DFT results

| crystal | symmetry | case | theory | remark | result | experiment |
|---|---|---|---|---|---|---|
| Bi2InSb3Te9 | Cm, #8 | freestanding sheet, 1 layer thick | PBE+D3(BJ) | doubtful | electron affinity 4.53 eV | - |
| TaNbO3Se | P31m | - | r²SCAN | doubtful: it includes the strain energy of another functional's geometry | energy of formation -1.95 eV per atom | - |
| rhombohedral antimony selenide | R-3m, #166 | - | r2SCAN+rVV10 | doubtful: it includes the strain energy of another functional's geometry | energy of formation -0.27 eV per atom | Sb2Se3 (orthorhombic, Pnma): formation enthalpy -127 kJ/mol |
| TaW6(010) surface | Fmmm, #69 | slab thickness = 6.7 Å | PBEsol | - | surface energy 3.55 J/m² | - |
| CuPt-ordered In0.5Ga0.5As | R3m, #160 | - | PBEsol | - | volume 25.5 Å³ per atom | - |
| ordered Ga0.5Al0.5P(110) surface | I-42d, #122 | slab thickness = 7.7 Å | PBEsol | - | ionization potential 5.59 eV | - |
| Hf2ZnHgO6 | R3, #146 | - | MACE-MPA-0 (machine-learned potential) | - | shear modulus (Hill average) 29.11 GPa; Young's modulus (Hill average) 78.75 GPa; highest zone-centre vibration of the computed cell 673.2 cm⁻¹; Poisson's ratio (Hill average) 0.353; longitudinal speed of sound in a polycrystal 3.732 km/s; transverse speed of sound in a polycrystal 1.780 km/s | - |
| SbNbS4 | P-6m2, #187 | bromine atom occupying a sulfur lattice site (next to 3 Sb), site fraction 1/16 | rev-vdW-DF2 | doubtful | density of states within about 0.4 eV of the Fermi level 0.544 states/eV per atom | - |
| ZrCuSi2 | P4/nmm | neutral Zr vacancy, 32-atom cell, from the pure elements | PBE | doubtful: it includes the strain energy of another functional's geometry | defect formation energy 4.40 eV | - |
| ordered Mg0.5Zn0.5O | R-3m, #166 | neutral native oxygen interstitial, -1.6% biaxial strain in the (0001) plane (cubic {111}), 28-atom supercell | PBE | - | largest shift of a host atom 0.624 Å | - |
| Sr2Mg3InAg2 | I4mm | - | r²SCAN | - | density of states within about 0.4 eV of the Fermi level 0.505 states/eV per atom | - |
| HfTaC2 | R-3m | - | MACE-MPA-0 (machine-learned potential) | - | energy of formation -0.90 eV per atom | - |
| Au2InGa2 | P63/mmc, #194 | neutral interstitial boron atom, 30 atoms per supercell, pure elements as reference | r²SCAN | - | defect formation energy 2.57 eV | - |
| trigonal tellurium | P3121, #152 | substitutional antimony dopant, doped with 5.56% antimony | PBE+D3(BJ) | - | lattice constant a 4.366 Å; lattice constant c 5.806 Å; mean distance from the doped site to its 2 nearest neighbours 2.931 Å; change in volume per atom -0.365 % | - |
| MgCdZn2O4 | P3m1, #156 | nitrogen atom occupying an oxygen lattice site (next to 4 Zn), site fraction 1/16 | SevenNet-0 (machine-learned potential) | - | substitution energy 4.17 eV | - |
| GeSc2Se2Te2 | Imm2, #44 | - | LDA | - | energy of formation -1.00 eV per atom | - |
| Pb3S2Se | P-3m1 | neutral O interstitial, 36-atom cell | PBEsol | - | largest shift of a host atom 0.466 Å | - |
| WMoS2Te2 | P3m1 | - | rev-vdW-DF2 | - | lattice constant a 3.349 Å; lattice constant c 13.29 Å | - |
| Hg2ZnSeTe2 | Imm2, #44 | neutral native tellurium interstitial, 30 atoms per supercell, pure elements as reference | PBE | doubtful: it includes the strain energy of another functional's geometry | defect formation energy 1.94 eV | - |
| ScVSi2 | Pmn21 | (100) surface, 7.2 Å film | HSE06 | - | theoretical band gap 0.00 eV | - |
| MgHgTe2 | R3m | - | rVV10 | - | theoretical smallest direct gap 0.149 eV | - |
| hexagonal tungsten disilicide | - | - | WC | doubtful: it includes the strain energy of another functional's geometry | energy of formation -0.33 eV per atom | WSi2 (I4/mmm): formation enthalpy -94.1 kJ/mol (298 K) |
| InGa3Al2N6 | P-4m2, #115 | mercury atom occupying an indium lattice site, site fraction 1/4 | HSE06 | doubtful | theoretical widest gap near the Fermi level 1.072 eV; net spin moment of the cell 1 μB | - |
| ordered W0.5Mo0.5Se2 | Cm, #8 | - | GFN1-xTB (tight binding) | doubtful: it relaxed to a cell whose proportions differ from the given one's by over 8% | theoretical band gap 1.23 eV | W0.5Mo0.5Se2 (monolayer, P63/mmc): optical gap 1.63 eV (monolayer, 12 K, photoluminescence) |